cubic Ni4N (nickel nitride) (Pm-3m)
functional: GGA-PBEsol
net magnetic moment: 0.28 μB per atom

cubic Cu-Cd compound CuCd (Pm-3m), lattice fixed to that of CuZn
functional: optB88-vdW
computed band gap: 0.00 eV

rock-salt LaP (Fm-3m), +1.2% biaxial strain in the (001) plane
functional: GGA-PBE
volume: 28.3 Å³ per atom
experiment: unstrained LaP (Fm-3m): volume 27.34 Å³/atom (diffraction)

tetragonal Li2ZnV2O7 (lithium zinc vanadium oxide) (P-421m)
functional: PBE+U
formation energy: -2.27 eV per atom

G-phase Hf6Co7Al16
functional: GGA-PBE
largest spin moment on one atom: 0.000 μB

MoSeS, sheet
functional: GGA-PBE
remark: doubtful
electron affinity: 3.94 eV

tetragonal SrTiO3 (I4/mcm)
functional: GGA-PBEsol
volume: 11.9 Å³ per atom
experiment: volume 11.84 Å³/atom (diffraction)

Ni4SiGe3 (Pmn21)
functional: WC
computed band gap: 0.00 eV

hcp Ru (P63/mmc), biaxially strained by -2.4% in the (10-10) plane
functional: revPBE
density of states within about 0.2 eV of the Fermi level: 0.782 states/eV per atom
mean Fermi velocity: 6.873 10⁵ m/s

monoclinic MoIrGe2 (molybdenum iridium germanide) (P21), biaxially strained by -0.8% in the (001) plane
functional: GGA-PBEsol
volume: 14.8 Å³ per atom

tetragonal Ba2NbSnO6 (barium niobium tin oxide) (P4/mmm), P = 10 GPa
functional: GGA-PBE
change in volume: -7.972 %

monoclinic In7P5As2 (C2), C2 ordering, 43% unlike pairs
functional: SCAN
remark: doubtful: it includes the strain energy of another functional's geometry
formation energy: -0.33 eV per atom

orthorhombic KLiAu2S2 (potassium lithium gold sulfide) (Amm2), biaxially strained by -0.8% in the (001) plane
functional: PBE+D3(BJ)
volume: 23.3 Å³ per atom

CuAu-ordered AlInAs2 (P-4m2)
functional: MACE-MPA-0 (machine-learned potential)
volume: 26.3 Å³ per atom

monoclinic InTe (indium telluride) (C2/m)
functional: PET-OMat-S+D3(BJ) (machine-learned potential)
volume: 30.5 Å³ per atom
experiment: InTe (Fm-3m): volume 29.22 Å³/atom (diffraction)

SnGeO4, 2D sheet, +1.6% uniaxial strain along the shortest lattice vector, other dimensions fixed
functional: PET-MAD-S 1.6 (machine-learned potential)
energy relative to the unstrained cell: 3.090 meV/atom
uniaxial stress, positive in tension: 2.275 N/m

trigonal W4S7Se (P3m1), +0.8% uniaxial strain parallel to [1-100]
functional: GFN1-xTB (tight binding)
computed smallest direct gap: 1.442 eV

westerveldite (FeAs)
functional: GGA-PBEsol
longest distance from Fe to its first shell of neighbours: 2.458 Å

ScTaO4 (P-4m2)
functional: LDA
lowest optical phonon at the zone centre (negative if imaginary): -113.6 cm⁻¹

orthorhombic VNCl (Cmmm), P = 4 GPa
functional: GGA-PBE
volume: 13.4 Å³ per atom

orthorhombic Sr2Ca2Fe4Ge3 (strontium calcium iron germanide) (Cmcm)
functional: GGA-PBE
largest spin moment on one atom: 2.130 μB

cubic In3GaSb4 (indium gallium antimonide) (P-43m)
functional: GGA-PBEsol
volume: 33.1 Å³ per atom

trigonal Zr2Sn2S7Se (P3m1), P = 2 GPa
functional: PBE+D3(BJ)
computed band gap: 0.32 eV

tetragonal SrPbTi2O6 (strontium lead titanium oxide) (P4mm), P = 2.5 GPa
functional: optB88-vdW
computed band gap: 1.71 eV
experiment: Pb0.5Sr0.5TiO3 (alloy): optical gap 3.55 eV (film)

CdSSe4 (Pmn21)
functional: GGA-PBEsol
formation energy: 0.01 eV per atom

hexagonal FeI3O9 (P63), +1.6% uniaxial strain parallel to [0001]
functional: GGA-PBE
remark: not the ground state
mean transverse strain: -0.357 %

rhombohedral Mg4Zn3O7 (magnesium zinc oxide) (R-3m), R-3m ordering, 29% unlike pairs
functional: GGA-PBEsol
energy relative to the R-3m order with 43% unlike pairs: 1.293 meV/atom

KCaLuH6 (P-6m2)
functional: r²SCAN
mean electron effective mass: 0.70 electron masses

B2 AuCd (Pm-3m), +2.4% biaxial strain in the (001) plane
functional: PET-MAD-S 1.6 (machine-learned potential)
volume: 18.9 Å³ per atom
experiment: unstrained AuCd (Pm-3m): volume 18.30 Å³/atom (diffraction)

4H-ZnS (P63mc), +3% equibiaxial strain in (0001), other strain components zero
functional: r²SCAN
mean electron effective mass: 0.19 electron masses
experiment: unstrained ZnS (F-43m): electron mass 0.2 m_e (infrared cyclotron resonance in pulsed fields)

orthorhombic Pd-Au-Sn compound Pd3Au3Sn2 (Pmm2), P = 12 GPa
functional: RPBE
computed band gap: 0.00 eV

tetragonal BaSr2Sn3O9 (barium strontium tin oxide) (P4/mmm), biaxially strained by -0.8% in the (001) plane
functional: GGA-PBEsol
hole mass (harmonic mean over directions): 1.404 m_e
energy relative to the unstrained cell: 2.084 meV/atom
mean in-plane stress, positive in tension: -2.811 GPa